Computed values

monoclinic ScAl₂BN₄ in No. 6 / HSE06 / calculated bandgap: 4.45 eV
orthorhombic Ti₃SiO₄ in No. 44 / LDA (remark: doubtful: it includes the strain energy of another functional's geometry) / E_form: -2.44 eV atom⁻¹
RuPdGe in P4/nmm / MACE-MPA-0 (machine-learned potential) / lowest zone-center optical phonon frequency (negative if imaginary): 44.13 cm⁻¹
cubic ordered Cd₀.₂₅Hg₀.₇₅Se in No. 215, -1.5% (001) biaxial strain / LDA / lowest zone-center optical phonon frequency (negative if imaginary): 15.68 cm⁻¹
rock-salt lead telluride in No. 225, -2% (001) biaxial strain / PBE0 / calculated bandgap: 1.59 eV; vs expt.: unstrained PbTe (Fm-3m): band gap 0.31 eV (direct)
NaSbBr₄, free-standing 2D crystal / PBEsol / average nearest-neighbour interatomic distance: 2.813 angstrom / distance between the outermost atomic planes: 3.290 angstrom / a: 4.097 angstrom / unit-cell parameter b: 7.351 angstrom / avg. NN distance at the Na site (6 neighbors): 2.957 angstrom
Ag2CrGeO5 in P4/nmm / r2SCAN / calculated E_CBM − E_VBM over the mesh k-points only (may exceed the true Eg, taken as 0 if below 0.1 eV): 0.00 eV
rhombohedral NiCu₃ in No. 166, +1% (0001) biaxial strain / LDA / mean density of states in a window of roughly ±0.2 eV centred on EF: 0.541 states/eV per atom / average Fermi velocity: 5.250 10⁵ m/s / E(ε) − E(0): 2.711 meV per atom / average in-plane stress (tensile positive): 3.766 GPa
Li3As in Fm-3m / vdW-DF-C09 / volume: 14.5 Å³ per atom; vs expt.: Li3As (P63/mmc): volume 16.27 Å³/atom (diffraction)
trigonal HfPtS₄ in No. 156, at the lattice parameters of HfSnS₄ / PET-OMat-S+D3(BJ) (machine-learned potential) / incompressibility: 25 GPa
monoclinic LuScTa₂O₈ in No. 5, -2% (001) biaxial strain / PBE / calculated smallest valence-to-conduction band gap at the same k-point: 3.908 eV
vanadium pentoxide, free-standing 2D crystal, ε_biax = +1.5% in plane / PBE (remark: doubtful: the result may have an error that comes from the set-up or the analysis) / distance from vanadium to the furthest atom in its first coordination sphere: 1.884 angstrom
trigonal AuCrTe₂ in No. 164 / RPBE (remark: not the ground state) / magnetic moment per atom: 0.80 μB/atom
tetragonal Mn₆FePtN₂ in No. 123 / PBE (remark: doubtful) / E_form: -0.24 eV atom⁻¹
Sc4AlN5 in C2/m, +3% biaxial strain in the (010) plane / PBE (remark: doubtful) / E(ε) − E(0): 26.53 meV per atom
SrBaF4 in P4/mmm / PET-MAD-S 1.6 (machine-learned potential) / incompressibility: 66 GPa
tetragonal Sr₂RuHfO₆ in No. 87 / PBE / calculated bandgap: 0.00 eV
monoclinic NiVTe₄ in No. 11, -2.4% [010] uniaxial strain / PBEsol / a: 6.187 angstrom / unit-cell parameter b: 3.497 angstrom / cell parameter along the c axis: 13.15 angstrom / ρ_calc: 7.265 g/cm3 / average nearest-neighbour interatomic distance: 2.566 angstrom / shortest center-to-vertex distance in the Te coordination polyhedron: 2.538 angstrom
ZrCo3B2 in P6/mmm / PBEsol / lowest zone-center optical phonon frequency (negative if imaginary): 148.6 cm⁻¹
cubic ordered Ge₀.₅Si₀.₅O₂ in No. 216 / PBE / calculated bandgap: 4.29 eV
rhombohedral Bi₂Te₂S in No. 166 / PBEsol+D3(BJ) / volume: 29.4 Å³ per atom; vs expt.: volume 32.48 Å³/atom (diffraction)
rhombohedral Zn₃InGaO₆ in No. 160, +3.6% (0001) biaxial strain / LDA / electron effective mass: 0.19 m_0; vs expt.: unstrained Zn3InGaO6 (R-3m): electron mass 0.2 m_e (Seebeck coefficient against carrier density)
tetragonal FeCoNi in No. 107, at a pressure of 12 GPa / PBE / volume change: -5.492 %
monoclinic ordered PbZr₀.₅Ti₀.₅O₃ in No. 8 / vdW-DF2 / volume: 15.0 Å³ per atom
WSe2, sheet, +1% biaxial strain in its plane / GFN1-xTB (tight binding) / calculated bandgap: 1.89 eV
orthorhombic AgCu₂Sn in No. 25 / MACE-MPA-0 (machine-learned potential) / volume: 16.2 Å³ per atom
rhombohedral ordered Sc₀.₅Ga₀.₅N in No. 166 / PW91 / calculated bandgap: 1.47 eV
monoclinic CuInW₂O₈ in No. 3, -1% [001] uniaxial strain / GW (G₀W₀@PBE) / calculated bandgap: 1.12 eV
tetragonal zirconia in No. 137, +2% (001) biaxial strain / PBE / calculated bandgap: 3.63 eV; vs expt.: unstrained ZrO2 (tetragonal, P42/nmc): band gap 5.8 eV
TiCoNiSi6 in I4mm / CHGNet 0.3.0 (machine-learned potential) / volume: 14.1 Å³ per atom
Pb3SSe2 in P-3m1 / CHGNet 0.3.0 (machine-learned potential) (remark: without LO-TO splitting) / ω_max(Γ): 133 cm⁻¹
B1 strontium sulfide / PBEsol / Hill shear modulus: 34.69 GPa / isotropic Young's modulus in the Voigt–Reuss–Hill (VRH) scheme: 85.51 GPa / elastic stiffness c11: 122.9 GPa / elastic stiffness c12: 18.52 GPa / elastic stiffness c44: 26.23 GPa